DFT results

Q: What does r2SCAN meta-GGA give for a neutral C vacancy (site 1 of 4) in ZrTa2C3 in Pmmm (24-atom cell)?
A: The density of states within about 0.4 eV of the Fermi level is 0.261 states/eV per atom.

Q: What does HSE06 hybrid DFT give for ordered Sc0.5In0.5N in #123?
A: The computed smallest direct gap is 2.076 eV.

Q: What does DFT (PBEsol) give for the ordered Cd0.5Mg0.5O(10-10) surface in #166 (3.6 Å thick layer)?
A: The electron affinity is 4.52 eV.

Task: estimate the HSE06 hybrid DFT result for a neutral molybdenum monovacancy (V_Mo) in MoSTe3W in #156 (24 atoms per supercell) (remark: doubtful: the moment doesn't fit the electron count, so bands are partly filled on this k-mesh).
Answer: computed gap between filled and empty levels 0.000 eV, net spin moment of the cell 1.5 μB and largest spin moment on one atom 0.465 μB

Task: estimate the r2SCAN+D3(BJ) result for the (11-20) surface of InAlPSb in R3m (4.3 Å film).
Answer: ionization energy 5.55 eV

Task: estimate the DFT (PBEsol) result for the C2N2Nb3Zr(11-20) surface in #156 (6.1 Å thick layer).
Answer: surface energy 3.14 J/m²

Task: estimate the SevenNet-l3i5 (machine-learned potential) result for the As2MgSn(11-20) surface in #160 (6.4 Å thick layer).
Answer: surface energy 0.43 J/m²

Task: estimate the PET-OMAD-S (machine-learned potential) result for a neutral iridium monovacancy (V_Ir) in Ge2Ir3La in #191 (36-atom supercell, referenced to the pure elements).
Answer: formation energy 0.92 eV

Experiment gives TiSi2 (Fddd) a work function of 3.95 eV.
Q: What does DFT-LDA give for the C54 titanium disilicide(1 0 0) surface (6.0 Å thick layer)?
A: The work function is 4.16 eV.

In the lab, bulk TaSe2 (phase not stated) shows a band gap of 0 eV (a metal, no gap).
Task: estimate the rev-vdW-DF2 result for a two-dimensional crystal of 4Hb-tantalum(IV) selenide in #194 (2 ML).
Answer: computed band gap 0.00 eV

Q: What does DFT (PBEsol) give for NbTa10V in #12?
A: The density of states within about 0.4 eV of the Fermi level is 1.311 states/eV per atom and the energy of mixing from Ta5Nb and Ta5V in the P2/m structure is 2.099 meV/atom.

Task: estimate the HSE06@PBE result for the ordered Ge0.25Si0.75O2(0 0 1) surface in #71 (9.1 Å thick layer).
Answer: computed band gap 4.09 eV

Task: estimate the SevenNet-l3i5 (machine-learned potential) result for arsenic-site silicon (Si_As) in AsB3BiSb in #156 (1/4 substitution).
Answer: substitution energy 0.60 eV

As measured, BN (R3m) has an optical gap of 5.95 eV (3-layer polytype, 8 K, micro-photoluminescence).
Task: estimate the HSE06 hybrid DFT result for r-boron nitride.
Answer: computed band gap 5.43 eV

Task: estimate the DFT (PBE) result for Sn substituting for Ge (site 4 of 5) in Ge5Si9 in R3m (1 in 15) (remark: doubtful).
Answer: computed widest gap near the Fermi level 0.249 eV

Q: What does DFT (PBEsol) give for a slab cut parallel to the (001) plane of elemental chromium (Cr) (t ≈ 10 Å, outermost Cr atoms replaced with Co)?
A: The magnetic moment is 0.39 μB per atom.